First-principles data

We ran PBEsol on zinc-blende CdTe in F-43m (+2.4% uniaxial strain along [110]) and found that its G_VRH is 14.11 GPa, its E_Hill is 37.86 GPa, its strain energy per atom is 2.285 meV/atom, its uniaxial normal stress (compression negative) is 0.923 GPa and its polycrystalline Poisson's ratio ν (Hill average) is 0.342. Measurements on unstrained CdTe (F-43m) find a shear modulus of 13.9 GPa (polycrystal) and a Poisson's ratio of 0.4. Measurements on unstrained CdTe (zincblende, F-43m) find a Young's modulus of 37 GPa.
We ran LDA on CaAl2Si2-type BaMg2As2 in P-3m1, #164 and found that its G_VRH is 37.03 GPa, its E_Hill is 89.96 GPa, its stiffness matrix element C11 is 98.57 GPa, its stiffness matrix element C12 is 29.21 GPa and its stiffness matrix element C13 is 29.88 GPa.
When cubic lead fluoride is calculated with PBE, the G_VRH is 22.80 GPa, the E_Hill is 61.44 GPa, the stiffness matrix element C11 is 103.1 GPa, the stiffness matrix element C12 is 49.06 GPa and the stiffness matrix element C44 is 20.36 GPa. Experimentally, it has a shear modulus of 22.43 GPa (fluorite, single crystal, 298 K, Hill average of single-crystal constants, resonance), a Young's modulus of 60.6 GPa (β), a C11 of 88.8 GPa (fluorite, single crystal), a C12 of 47.2 GPa (cubic, single crystal, 300 K) and a C44 of 24.54 GPa (cubic, single crystal, 300 K).
When rock-salt strontium selenide in Fm-3m, #225 is calculated with PBEsol, the G_VRH is 29.21 GPa, the E_Hill is 72.18 GPa, the stiffness matrix element C11 is 106.9 GPa, the stiffness matrix element C12 is 14.70 GPa, the stiffness matrix element C44 is 21.34 GPa and the polycrystalline Poisson's ratio ν (Hill average) is 0.235.
When SrCaTe2 in P4/mmm, #123 is calculated with LDA, the G_VRH is 25.05 GPa, the E_Hill is 62.53 GPa, the max. Γ phonon freq. (computed cell) is 154.8 cm^-1, the mixing energy relative to SrTe and CaTe in the Fm-3m structure is 22.68 meV/atom, the polycrystalline Poisson's ratio ν (Hill average) is 0.248 and the polycrystalline longitudinal sound velocity is 3.921 km/s.
When ScAu2 in I4/mmm, #139 is calculated with PET-OMAD-S (machine-learned potential), the G_VRH is 51.33 GPa, the E_Hill is 135.9 GPa, the stiffness matrix element C11 is 155.2 GPa, the stiffness matrix element C12 is 122.3 GPa, the stiffness matrix element C13 is 92.07 GPa and the stiffness matrix element C33 is 244.8 GPa.
We ran PBEsol on ScInN2 in R-3m (+3.6% shear strain between [0001] and [1-100]) and found that its G_VRH is 110.0 GPa, its E_Hill is 277.9 GPa, its strain energy per atom is 4.050 meV/atom, its shear stress σs is 3.041 GPa and its polycrystalline Poisson's ratio ν (Hill average) is 0.263.
We ran PBEsol on pyrite-type ruthenium disulfide in Pa-3, #205 and found that its G_VRH is 132.4 GPa, its E_Hill is 324.7 GPa, its stiffness matrix element C11 is 448.4 GPa, its stiffness matrix element C12 is 71.72 GPa and its stiffness matrix element C44 is 104.3 GPa.
When Cu3Au-type PdAu3 is calculated with PET-OMAD-S (machine-learned potential), the G_VRH is 33.49 GPa, the E_Hill is 94.32 GPa, the max. Γ phonon freq. (computed cell) is 171.7 cm^-1, the enthalpy of mixing ΔH_mix with respect to pure Fm-3m palladium and Fm-3m gold is -79.92 meV/atom, the polycrystalline Poisson's ratio ν (Hill average) is 0.408 and the polycrystalline longitudinal sound velocity is 3.485 km/s.
When GaAlN2 in R3m, #160 is calculated with PBEsol, the G_VRH is 111.2 GPa, the E_Hill is 280.4 GPa, the stiffness matrix element C11 is 381.4 GPa, the stiffness matrix element C12 is 120.2 GPa and the stiffness matrix element C13 is 85.62 GPa.
We ran PET-OMAD-S (machine-learned potential) on niobium arsenide (NbAs) in I41md, #109 (at a pressure of 10 GPa) and found that its G_VRH is 86.75 GPa, its E_Hill is 227.7 GPa, its stiffness matrix element C11 is 301.7 GPa, its stiffness matrix element C12 is 196.0 GPa, its stiffness matrix element C13 is 150.9 GPa and its stiffness matrix element C33 is 246.0 GPa.
When Al3PN2 in Cmc21, #36 is calculated with PBEsol, the G_VRH is 79.11 GPa, the E_Hill is 202.2 GPa, the max. Γ phonon freq. (computed cell) is 675.1 cm^-1, the mixing energy relative to AlN and AlP in the P63mc structure is 120.4 meV/atom, the polycrystalline Poisson's ratio ν (Hill average) is 0.278 and the calculated Vickers hardness (empirical relation) is 11.95 GPa.
We ran PBEsol on wurtzite AlN in P63mc (-1% biaxial strain in the (0001) plane) and found that its G_VRH is 120.3 GPa, its E_Hill is 304.0 GPa, its stiffness matrix element C11 is 397.7 GPa, its stiffness matrix element C12 is 151.8 GPa and its stiffness matrix element C13 is 111.2 GPa. Experiment gives unstrained AlN (P63mc) a shear modulus of 131 GPa (ceramic, average over several tests, plate impact tests), a C12 of 148.5 GPa (single crystal, ultrasonic pulse-echo) and a C13 of 99 GPa. Experiment gives unstrained AlN (hexagonal, P63mc) a Young's modulus of 330 GPa. Experiment gives unstrained AlN (wurtzite, P63mc) a C11 of 411 GPa (single crystal, Brillouin scattering).
When B1 lanthanum phosphide is calculated with PET-OMAD-S (machine-learned potential), the G_VRH is 19.05 GPa, the E_Hill is 52.06 GPa, the stiffness matrix element C11 is 147.8 GPa, the stiffness matrix element C12 is 23.51 GPa, the stiffness matrix element C44 is 6.11 GPa and the max. Γ phonon freq. (computed cell) is 167.1 cm^-1.
When anhydrite (calcium sulfate) in Cmcm, #63 is calculated with PBEsol, the G_VRH is 32.07 GPa, the E_Hill is 82.74 GPa, the polycrystalline Poisson's ratio ν (Hill average) is 0.290, the polycrystalline longitudinal sound velocity is 6.027 km/s and the S-wave velocity of the polycrystalline material is 3.277 km/s. Measurements on it find a shear modulus of 29.1 GPa (anhydrite, isotropic polycrystal average), a Young's modulus of 87 GPa (anhydrite), a Poisson's ratio of 0.28 (anhydrite), a longitudinal speed of sound of 6.01 km/s (anhydrite) and a transverse speed of sound of 3.126 km/s (anhydrite).
We ran PET-OMAD-S (machine-learned potential) on TiSiC2 in P3m1, #156 and found that its G_VRH is 79.68 GPa, its E_Hill is 208.4 GPa, its stiffness matrix element C11 is 325.2 GPa, its stiffness matrix element C12 is 109.6 GPa, its stiffness matrix element C13 is 130.4 GPa and its stiffness matrix element C33 is 242.3 GPa.
We ran rigid-ion Morse (force field) on gahnite (zinc aluminate) and found that its G_VRH is 87.28 GPa, its E_Hill is 232.2 GPa, its stiffness matrix element C11 is 293.0 GPa, its stiffness matrix element C12 is 194.7 GPa, its stiffness matrix element C44 is 128.2 GPa and its polycrystalline Poisson's ratio ν (Hill average) is 0.330. Measurements on ZnAl2O4 (Fd-3m) find a shear modulus of 95.1 GPa (gahnite, Voigt-Reuss-Hill average, Brillouin scattering), a Young's modulus of 282 GPa (polycrystal), a C11 of 295 GPa (spinel, single crystal, 298 K, Brillouin scattering), a C12 of 163 GPa (spinel, single crystal, 298 K, Brillouin scattering) and a C44 of 139 GPa (spinel, single crystal, 298 K, Brillouin scattering).
When TaRu2Al in P4/mmm, #123 is calculated with SevenNet-0 (machine-learned potential), the G_VRH is 57.60 GPa, the E_Hill is 160.5 GPa, the stiffness matrix element C11 is 350.4 GPa, the stiffness matrix element C12 is 192.1 GPa, the stiffness matrix element C13 is 216.2 GPa and the stiffness matrix element C33 is 303.1 GPa.
We ran PBEsol on Ga4As3Sb in I-42m, #121 and found that its G_VRH is 39.42 GPa, its E_Hill is 98.17 GPa, its stiffness matrix element C11 is 101.3 GPa, its stiffness matrix element C12 is 45.73 GPa and its stiffness matrix element C13 is 45.73 GPa.
When GaAl2SbP2 in P3m1, #156 is calculated with PBEsol, the G_VRH is 36.87 GPa, the E_Hill is 93.95 GPa, the stiffness matrix element C11 is 121.2 GPa, the stiffness matrix element C12 is 45.21 GPa, the stiffness matrix element C13 is 37.16 GPa and the stiffness matrix element C33 is 142.8 GPa.
We ran PET-OMAD-S (machine-learned potential) on indium antimonide-I and found that its G_VRH is 23.34 GPa, its E_Hill is 60.36 GPa, its stiffness matrix element C11 is 69.50 GPa, its stiffness matrix element C12 is 38.23 GPa, its stiffness matrix element C44 is 30.53 GPa and its max. Γ phonon freq. (computed cell) is 175.2 cm^-1. In the lab, InSb (F-43m) shows a shear modulus of 22.1 GPa (isotropic average of measured elastic constants), a Young's modulus of 61.9 GPa (zincblende, isotropic polycrystal average), a C11 of 67.2 GPa (zincblende, 298 K), a C12 of 36.49 GPa (zincblende, single crystal, 298 K, adiabatic) and a C44 of 30.2 GPa (cubic, single crystal, 298 K).
We ran PBEsol on In2GaN3 in P-3m1, #164 and found that its G_VRH is 94.06 GPa, its E_Hill is 242.4 GPa, its stiffness matrix element C11 is 320.1 GPa, its stiffness matrix element C12 is 152.8 GPa and its stiffness matrix element C13 is 96.60 GPa.
We ran PBEsol on K4HgP2 in R-3m, #166 and found that its G_VRH is 9.00 GPa, its E_Hill is 23.15 GPa, its stiffness matrix element C11 is 31.84 GPa, its stiffness matrix element C12 is 10.64 GPa and its stiffness matrix element C13 is 8.47 GPa.
When delafossite LaCuO2 is calculated with LDA, the G_VRH is 26.78 GPa, the E_Hill is 74.75 GPa, the stiffness matrix element C11 is 176.7 GPa, the stiffness matrix element C12 is 78.87 GPa and the stiffness matrix element C13 is 88.08 GPa.
We ran r2SCAN on rock-salt magnesium selenide and found that its G_VRH is 46.96 GPa, its E_Hill is 114.2 GPa, its stiffness matrix element C11 is 126.0 GPa, its stiffness matrix element C12 is 37.66 GPa and its stiffness matrix element C44 is 48.90 GPa.
We ran PET-OMAD-S (machine-learned potential) on RuPd in P4/mmm and found that its G_VRH is 127.7 GPa, its E_Hill is 329.5 GPa, its max. Γ phonon freq. (computed cell) is 232.7 cm^-1, its polycrystalline Poisson's ratio ν (Hill average) is 0.290, its polycrystalline longitudinal sound velocity is 5.905 km/s and its S-wave velocity of the polycrystalline material is 3.209 km/s.
We ran AM05 on CsCl-type CsBr in Pm-3m and found that its G_VRH is 8.63 GPa, its E_Hill is 21.58 GPa, its stiffness matrix element C11 is 30.81 GPa, its stiffness matrix element C12 is 6.16 GPa and its stiffness matrix element C44 is 6.78 GPa. As measured, it has a shear modulus of 8.8 GPa (cubic, 293 K, polycrystal average from single-crystal data), a Young's modulus of 22.39 GPa (CsCl structure, polycrystal, 298 K, Voigt-Reuss-Hill average of single-crystal constants, from single-crystal elastic constants), a C11 of 30.7 GPa, a C12 of 8.4 GPa (CsCl structure, single crystal, 298 K, adiabatic, ultrasonic) and a C44 of 7.49 GPa (cubic, single crystal, 298 K).
When InI in P63/mmc is calculated with PBEsol, the G_VRH is 5.17 GPa, the E_Hill is 14.07 GPa, the stiffness matrix element C11 is 17.78 GPa, the stiffness matrix element C12 is 13.78 GPa and the stiffness matrix element C13 is 18.52 GPa.
When RbK3F4 in Pm-3m is calculated with PET-OMAD-S (machine-learned potential), the G_VRH is 16.48 GPa, the E_Hill is 42.22 GPa, the max. Γ phonon freq. (computed cell) is 222.2 cm^-1, the mixing energy relative to KF and RbF in the Fm-3m structure is 10.27 meV/atom, the polycrystalline Poisson's ratio ν (Hill average) is 0.281 and the polycrystalline longitudinal sound velocity is 4.291 km/s.
When rock-salt tin telluride (at a pressure of 1.5 GPa) is calculated with PET-OMAD-S (machine-learned potential), the G_VRH is 22.05 GPa, the E_Hill is 57.60 GPa, the stiffness matrix element C11 is 139.6 GPa, the stiffness matrix element C12 is 4.51 GPa, the stiffness matrix element C44 is 7.96 GPa and the polycrystalline Poisson's ratio ν (Hill average) is 0.306. As measured, SnTe (Fm-3m) at ambient pressure has a shear modulus of 20.8 GPa (isotropic average of measured elastic constants), a Young's modulus of 51.2 GPa (ultrasonic pulse echo), a C11 of 112.5 GPa (298 K), a C12 of 2.1 GPa (298 K), a C44 of 9.7 GPa (single crystal) and a Poisson's ratio of 0.267 (isotropic average of measured elastic constants).
When InCu2Sb in P-6m2, #187 is calculated with PET-OMat-S (machine-learned potential), the G_VRH is 30.30 GPa, the E_Hill is 80.86 GPa, the stiffness matrix element C11 is 116.4 GPa, the stiffness matrix element C12 is 69.75 GPa, the stiffness matrix element C13 is 61.67 GPa and the stiffness matrix element C33 is 113.3 GPa.
When AlB2-type niobium diboride is calculated with PET-OMAD-S (machine-learned potential), the G_VRH is 184.2 GPa, the E_Hill is 444.5 GPa, the stiffness matrix element C11 is 523.3 GPa, the stiffness matrix element C12 is 99.28 GPa, the stiffness matrix element C13 is 175.4 GPa and the stiffness matrix element C33 is 344.6 GPa. When it is measured, the Young's modulus is 630 GPa.